DFT results

GFN1-xTB (tight binding) predicts that Ga6AlP2As5 (space group #160) (+2% strain applied along the [0001] axis) has an E_strained − E_unstrained of 2.878 meV per atom and an applied uniaxial stress (σ > 0 for tension) of 1.974 GPa.

r2SCAN+D4 gives delta-MgB2H8 a volume of 8 Å³ per atom.

PBEsol gives ZnGaAlO4 (space group #74) ((001)-plane biaxial strain: +1%) an effective mass of electrons of 0.28 mₑ.

PBEsol predicts that CdHg3Se2Te2 (space group #6) ((001)-plane biaxial strain: -3.6%) has a unit-cell parameter a of 7.460 angstrom, a unit cell dimension b of 4.315 angstrom, a c-axis length of 7.935 angstrom, a crystal density of 7.715 g/cm^3, an average nearest-neighbor distance of 2.663 angstrom and a minimum first-shell distance around Te of 2.753 angstrom.

PBEsol gives rock-salt nickel oxide (remark: not the ground state; doubtful) a density of electronic states g(E) within roughly 0.2 eV on either side of the Fermi level of 0.874 states/eV per atom.

r2SCAN+rVV10 gives Ge2SSe (space group #38) a direction-averaged hole mass mh (harmonic mean) of 0.118 mₑ.

LDA predicts that HfTiSe4 (space group #166) has a density of electronic states g(E) within roughly 0.2 eV on either side of the Fermi level of 0.560 states/eV per atom.

HSE06@PBE predicts that carbon dioxide (CO2) (space group #180) has a theoretical energy band gap of 8.5 eV.

PBEsol gives Cu2AgAl (space group Fm-3m) (on the lattice of Cu2NiAl) an average nearest-neighbor distance of 2.476 angstrom and an average nearest-neighbor distance at the 8-coordinate Ag site of 2.476 angstrom.

r2SCAN gives Ge3HfO8 (space group #12) a direction-averaged hole mass mh (harmonic mean) of 1.516 mₑ.

PBE gives NiAuSi4 (space group #123) (at p = 6 GPa) (remark: doubtful) a density of electronic states g(E) within roughly 0.2 eV on either side of the Fermi level of 0.363 states/eV per atom.

PW91 gives InAl2PAs2 (space group #119) a direction-averaged hole mass mh (harmonic mean) of 0.187 mₑ.

r2SCAN predicts that Ga4ScAlN6 (space group #8) (-1.2% strain applied along the [001] axis) has an E_strained − E_unstrained of 1.205 meV per atom and an applied uniaxial stress (σ > 0 for tension) of -2.734 GPa.

PBE predicts that wurtzite cadmium telluride (-1.5% strain applied along the [0001] axis) has a theoretical energy band gap of 0.6 eV. As measured, CdTe (P63mc) has a band gap of 1.47 eV (film, UV-Vis absorption).

AM05 gives titanium orthosilicate (TiSiO4) (space group #3) (remark: doubtful) a direction-averaged hole mass mh (harmonic mean) of 2.383 mₑ.

PBEsol gives Li2HOCl (space group #62) (+2.4% biaxial strain parallel to (001), zero out-of-plane strain) an E_strained − E_unstrained of 2.073 meV per atom and a ⟨σ∥⟩ (tension positive) of 1.272 GPa.

PET-OMat-S (machine-learned potential) predicts that RuIrCo2 (space group C2/m) (-0.8% uniaxial strain along [010]) has an E_strained − E_unstrained of 0.990 meV per atom and an applied uniaxial stress (σ > 0 for tension) of -3.164 GPa.

PBE gives CuMnO2 (space group #2) (at p = 4.5 GPa) an effective mass of electrons of 0.87 mₑ.

PBEsol gives Ni3S2 (space group R32) (-2.4% uniaxial strain along [11-20], other dimensions held) an average nearest-neighbor distance of 2.184 angstrom, a minimum first-shell distance around Ni of 2.183 angstrom and a maximum distance from Ni to its first-shell neighbors of 2.485 angstrom.

PBEsol gives HfTiN2 (space group #123) a formation energy from the elements of -1.9 eV atom⁻¹.

SCAN gives RbPbI2Br (space group #123) (at p = 3 GPa) a direction-averaged hole mass mh (harmonic mean) of 0.086 mₑ.

PBE gives rhombohedral barium titanate ((0001)-plane biaxial strain: +3%) a unit-cell parameter a of 5.921 angstrom, a c-axis length of 7.058 angstrom, a crystal density of 5.422 g/cm^3, an average nearest-neighbor distance of 2.053 angstrom, a minimum first-shell distance around O of 1.863 angstrom and a maximum distance from O to its first-shell neighbors of 1.863 angstrom. As measured, unstrained BaTiO3 (P4mm) has a density of 6.017 g/cm³. As measured, unstrained BaTiO3 (R3m) has a = 5.654, c = 6.954 Å (diffraction).

r2SCAN+rVV10 predicts that Li2BiVO6 (space group #83) (at p = 6 GPa) (remark: doubtful) has a density of electronic states g(E) within roughly 0.2 eV on either side of the Fermi level of 0.082 states/eV per atom.

TPSS gives SrAg2ZrSn2 (space group R3m) (+0.8% biaxial strain in the (0001) plane) a density of electronic states g(E) within roughly 0.2 eV on either side of the Fermi level of 0.210 states/eV per atom.